Within SevenNet-l3i5 (machine-learned potential), YNbCoAu (Amm2) ([001] axis strained uniaxially by -1.5%) is found to have an average volume per atom of 19 Å3/atom.
Within PBE+U, NbRuO<sub>4</sub> (Cmmm) is found to have a DOS near E<sub>F</sub> (about ±0.2 eV) of 0.572 states/eV per atom, a spin polarization near the Fermi level of -44.78 % and a largest on-site spin moment of 0.612 μB.
L12 Ag<sub>3</sub>In (external pressure of 10 GPa) was studied in DFT (PBEsol), where its average volume per atom equals 16 Å3/atom. When Ag3In (Pm-3m) at ambient pressure is measured, the volume is 17.79 Å³/atom (diffraction).
CuAu-ordered GaAlN2 (P-4m2) was studied in WC, where its calculated minimum direct energy gap equals 2.855 eV.
MnFeAuAl (F-43m) (constrained to the MnFeNiAl lattice) was studied in DFT (PBEsol), where its stiffness matrix element C12 equals 345.9 GPa, its stiffness matrix element C44 equals 181.4 GPa, its largest on-site spin moment equals 2.787 μB and its Poisson's ratio (Voigt–Reuss–Hill average) equals 0.393.
Hg<sub>2</sub>Mg<sub>3</sub>S<sub>2</sub>Se<sub>3</sub> (R3m) was studied in PET-OMat-S (machine-learned potential), where its softest optical mode frequency at q = 0 (negative if unstable) equals 23.51 cm-1.
A sheet of CdO was studied in revPBE, where its ionization potential (IP) equals 3.7 eV.
SiO2 (P6322) (+0.75% biaxial strain in the (11-20) plane) was studied in CHGNet 0.3.0 (machine-learned potential), where its average volume per atom equals 16 Å3/atom. In experiments on unstrained SiO2 (P3221), the volume is 13.03 Å³/atom (diffraction).
Within r2SCAN meta-GGA, BaCaTi<sub>2</sub>O<sub>6</sub> (P4/mmm) (external pressure of 8 GPa) is found to have an average electron effective mass of 0.60 m_0.
CdGeN<sub>2</sub> (cadmium germanium nitride) (P2<sub>1</sub>/c) (constrained to the ZnGeN<sub>2</sub> lattice) was studied in DFT (PBEsol), where its calculated minimum direct energy gap equals 1.137 eV.
Within PBE+U, Ba<sub>2</sub>Y<sub>2</sub>Ni<sub>4</sub>O<sub>11</sub> (Cmmm) is found to have a magnetic moment of 0.2 μB/atom.
Within PBE+D3(BJ), HfZrTa2Se8 (P2/m) is found to have an average of the 3 shortest interatomic distances from the Se site of 2.635 Å.
MnFe<sub>2</sub>Ni<sub>9</sub> (P4/mmm) was studied in DFT (PBEsol), where its average volume per atom equals 11 Å3/atom.
Nb2CN (Pmm2) (+1% biaxial strain in the (100) plane) was studied in SevenNet-l3i5 (machine-learned potential), where its total energy per atom referenced to zero strain equals 3.852 meV/atom and its mean in-plane stress σ<sub>∥</sub> (positive = tensile) equals 5.318 GPa.
Sc<sub>3</sub>Al<sub>2</sub>N<sub>5</sub> (Immm) was studied in DFT (PBEsol), where its unit-cell parameter a equals 3.046 Å, its lattice constant b equals 4.387 Å, its c lattice constant equals 15.22 Å, its volumetric mass density equals 4.227 g cm⁻³, its average nearest-neighbour interatomic distance equals 2.120 Å and its minimum first-shell coordination distance d<sub>min</sub> of N equals 2.081 Å.
Within DFT-LDA, TiSiC<sub>2</sub> (P6<sub>3</sub>mc) (external pressure of 12 GPa) is found to have an average volume per atom of 11 Å3/atom.